compound & symmetry & case & method & remark & result & observed \\
\hline
ScGaAs$_{2}$O$_{8}$ & #81 & - & r²SCAN & doubtful & hole mass (harmonic mean over directions) 6.903 m_e & - \\
BaMgGe & #216 & - & PBEsol & - & volume 31.8 Å³ per atom & BaMgGe (P4/nmm): volume = 28.42 Å³/atom (diffraction) \\
InAl$_{2}$N$_{3}$ & #156 & uniaxially strained by +3% along [11$\bar{2}$0] & PBE0 & - & calculated smallest direct gap 2.840 eV & - \\
AlInO$_{3}$ & #161 & uniaxially strained by -4.5% along [11$\bar{2}$0] & HSE06@PBE & - & calculated smallest direct gap 4.315 eV & - \\
tantala & #59 & - & PBE & - & calculated smallest direct gap 3.072 eV & Ta2O5 (Amm2): band gap = 4.0 eV (powder, diffuse reflectance) \\
PbZnSeTe & R3m & - & vdW-DF & - & calculated band gap 0.64 eV & - \\
Hf3SiO8 & C2/m & +2% biaxial strain in the (010) plane, other dimensions held & PBE & - & hole mass (harmonic mean over directions) 2.548 m_e; mean in-plane stress, positive in tension 8.063 GPa & - \\
hafnium titanate & #113 & in the unit cell of HfSnO$_{4}$ & r2SCANh & - & calculated band gap 3.39 eV & HfTiO4 (orthorhombic, Pbcn): optical gap = 3.42 eV (film, annealed, indirect allowed transition, XPS Hf:Ti 0.38:0.62, optical absorption) \\
SiC$_{7}$ & #215 & +2.4% (001) biaxial strain, out-of-plane dimension fixed & GFN1-xTB (tight binding) & - & calculated band gap 4.18 eV & - \\
Sn2SiGeO8 & Imm2 & - & MACE-MPA-0 (machine-learned potential) & - & formation energy -1.97 eV per atom & - \\
Li$_{3}$Si & #221 & - & PBE & - & density of states within about 0.2 eV of the Fermi level 0.483 states/eV per atom; mean Fermi velocity 6.931 10⁵ m/s & - \\
vanadium(III) oxide & #166 & - & PET-MAD-S 1.6 (machine-learned potential) & - & volume 18.4 Å³ per atom & V2O3 (R-3c): volume = 9.86 Å³/atom (diffraction) \\